Computed values

- Mg2 Pd1 (I4/mmm, tetragonal): HSE lowest optical phonon at the zone centre (negative if imaginary) 164.9 cm⁻¹
- KRbAu2 (P4/mmm): r²SCAN density 6.671 g/cm³, mean distance to the nearest neighbour 3.429 Å, lattice constant a 4.027 Å, lattice constant c 7.959 Å, mean distance from the K site to its 14 nearest neighbours 3.652 Å
- Ba2 Ge3 Pd2 Si3 (C2, monoclinic): HISS volume 20.5 Å³ per atom
- Cd1 Mg1 S1 Se1 (P4̄m2, tetragonal): r²SCAN formation energy -1.17 eV per atom
- Ag1 In1 S2 Se1 Zn1 (P1, triclinic): r²SCAN highest zone-centre vibration of the computed cell 342.6 cm⁻¹, energy of mixing from AgZnInS3 and AgZnInSe3 in the Cm structure 3.722 meV/atom
- LaTeO3F (P-1), +1% uniaxial strain along [100], other dimensions held: r²SCAN lowest optical phonon at the zone centre (negative if imaginary) 36.95 cm⁻¹, mean electronic relative permittivity 3.049, long-wavelength refractive index (mean over directions) 1.746
- Bi1 Cs2 Mg2 Sb1 (P4mm, tetragonal): GGA-PBEsol formation energy -0.56 eV per atom
- Ga1 La4 Mg3 (R3̄m, rhombohedral), pressure: 2 GPa: HSE theoretical band gap 0.00 eV
- cesium hafnium iodide (Fm3̄m, cubic): GGA-PBEsol lowest optical phonon at the zone centre (negative if imaginary) 14.81 cm⁻¹
- Al2 Ge1 Te1 (I4̄2d, tetragonal), shear strain of +0.75% between the [100] and [001] directions: HSE theoretical smallest direct gap 1.626 eV
- BeHgZnTe3 (Imm2): r²SCAN theoretical smallest direct gap 1.223 eV
- indium titanate (Cmcm, orthorhombic): GGA-PBEsol formation energy -2.14 eV per atom
- C1 Sc1 Te1 Y1 (P6̄m2, hexagonal), with the lattice vectors of YScCSe: GGA-PBEsol mean distance to the nearest neighbour 2.502 Å, mean distance from the Te site to its 6 nearest neighbours 2.873 Å
- Li3YAs2 (P-3m1): GGA-PBEsol lowest optical phonon at the zone centre (negative if imaginary) 129.0 cm⁻¹
- Be1 Cd1 Hg1 S3 (Imm2, orthorhombic): HSE mean electron effective mass 0.19 electron masses
- ZnPS3 (C2/m): sX-LDA theoretical band gap 2.91 eV [experiment: optical gap 3.3 eV (taking the gap as direct, at room temperature, from a Tauc plot of absorption, on a single crystal)]